Computed values

## Au<sub>5</sub>Sr (P6/mmm)
r²SCAN results
plasma energy ħω_p along a: 5.1 eV
Drude plasma energy ħω_p in the c direction: 8.1 eV

## Ni<sub>2</sub>Ta<sub>3</sub>Si (Fd-3m)
r²SCAN results
ħω_p: 1.6 eV
rms Fermi velocity: 0.14 ×10⁶ m/s
logarithmic moment ω<sub>ln</sub> of the Eliashberg function: 12 meV
coupling-weighted RMS phonon energy: 16 meV
Eliashberg function moment 2∫ω α²F(ω) dω: 140 meV²
λ-weighted median phonon energy: 13 meV

## Al<sub>4</sub>IrGe (I4<sub>1</sub>/amd)
PBEsol + spin-orbit coupling results
ħω_p: 4.5 eV
rms Fermi velocity: 0.73 ×10⁶ m/s
logarithmic moment ω<sub>ln</sub> of the Eliashberg function: 20 meV
coupling-weighted RMS phonon energy: 26 meV
Eliashberg function moment 2∫ω α²F(ω) dω: 230 meV²
λ-weighted median phonon energy: 20 meV

## yttrium nickel borocarbide (YNi<sub>2</sub>B<sub>2</sub>C) (I4/mmm)
r²SCAN results
plasma energy ħω_p along a: 4.9 eV
Drude plasma energy ħω_p in the c direction: 4.4 eV
expt.: plasma energy = 4.25 eV (by reflectance and electron energy loss)

## Sc2NiAg (P4/mmm)
r²SCAN results
ħω_p: 5.6 eV
rms Fermi velocity: 0.54 ×10⁶ m/s
total DOS at the Fermi level (both spins): 0.71 per eV per atom
electron-phonon interaction constant λ<sub>el</sub>-ph: 0.50
λ<sub>tr</sub>: 0.58
median phonon energy weighted by α_tr²F(ω)/ω: 9.2 meV

## Cu<sub>2</sub>MgLa<sub>2</sub> (P4/mbm)
r²SCAN results
plasma energy ħω_p along a: 3.4 eV
Drude plasma energy ħω_p in the c direction: 3.4 eV

## AgY (Pm-3m)
r²SCAN results
ħω_p: 5.1 eV
rms Fermi velocity: 0.65 ×10⁶ m/s
total DOS at the Fermi level (both spins): 0.56 per eV per atom
electron-phonon interaction constant λ<sub>el</sub>-ph: 0.35
λ<sub>tr</sub>: 0.41
median phonon energy weighted by α_tr²F(ω)/ω: 7.6 meV

## AlGa<sub>3</sub>Pd<sub>4</sub>Sr<sub>2</sub> (P-4m2)
r²SCAN results
plasma energy ħω_p along a: 5.4 eV
Drude plasma energy ħω_p in the c direction: 3.8 eV

## Al<sub>4</sub>HfC<sub>4</sub> (P-3m1)
r²SCAN results
plasma energy ħω_p along a: 2.1 eV
Drude plasma energy ħω_p in the c direction: 0.28 eV

## Cu<sub>8</sub>Si (I4/mmm)
r²SCAN results
plasma energy ħω_p along a: 7.3 eV
Drude plasma energy ħω_p in the c direction: 7.9 eV

## L12 Zn<sub>3</sub>Nb
r²SCAN results
ħω_p: 4.6 eV
rms Fermi velocity: 0.61 ×10⁶ m/s
total DOS at the Fermi level (both spins): 0.32 per eV per atom
electron-phonon interaction constant λ<sub>el</sub>-ph: 0.19
λ<sub>tr</sub>: 0.23
median phonon energy weighted by α_tr²F(ω)/ω: 19 meV

## Al<sub>2</sub>Au<sub>2</sub>Sr (P4/nmm)
r²SCAN results
ħω_p: 5.0 eV
rms Fermi velocity: 0.69 ×10⁶ m/s
total DOS at the Fermi level (both spins): 0.43 per eV per atom
electron-phonon interaction constant λ<sub>el</sub>-ph: 0.51
λ<sub>tr</sub>: 0.53
median phonon energy weighted by α_tr²F(ω)/ω: 8.1 meV

## Dy5Ni2Sb (I4/mcm)
r²SCAN results
ħω_p: 2.1 eV
rms Fermi velocity: 0.23 ×10⁶ m/s
total DOS at the Fermi level (both spins): 0.76 per eV per atom
electron-phonon interaction constant λ<sub>el</sub>-ph: 0.72
λ<sub>tr</sub>: 0.75
median phonon energy weighted by α_tr²F(ω)/ω: 6.1 meV

## TaTiC<sub>2</sub> (P4/mmm)
r²SCAN results
ħω_p: 6.4 eV
rms Fermi velocity: 0.78 ×10⁶ m/s
logarithmic moment ω<sub>ln</sub> of the Eliashberg function: 34 meV
coupling-weighted RMS phonon energy: 48 meV
Eliashberg function moment 2∫ω α²F(ω) dω: 1200 meV²
λ-weighted median phonon energy: 33 meV

## AlHf<sub>4</sub>C<sub>2</sub>S (P-6m2)
r²SCAN results
ħω_p: 3.2 eV
rms Fermi velocity: 0.57 ×10⁶ m/s
logarithmic moment ω<sub>ln</sub> of the Eliashberg function: 22 meV
coupling-weighted RMS phonon energy: 32 meV
Eliashberg function moment 2∫ω α²F(ω) dω: 180 meV²
λ-weighted median phonon energy: 20 meV

## ZnZr<sub>5</sub>Sb<sub>3</sub> (P6<sub>3</sub>/mcm)
r²SCAN results
ħω_p: 2.5 eV
rms Fermi velocity: 0.36 ×10⁶ m/s
logarithmic moment ω<sub>ln</sub> of the Eliashberg function: 17 meV
coupling-weighted RMS phonon energy: 19 meV
Eliashberg function moment 2∫ω α²F(ω) dω: 84 meV²
λ-weighted median phonon energy: 17 meV